With DFT (PBE), we obtain for AgKO in R3m a volume of 21 Å³ per atom. In the lab, AgKO (I-4m2) shows a volume of 22.34 Å³/atom (diffraction).

Calculations on HfMoSi in Ima2 with PET-OMAD-S (machine-learned potential) (remark: without LO-TO splitting) yield a top optical phonon of 381 cm⁻¹.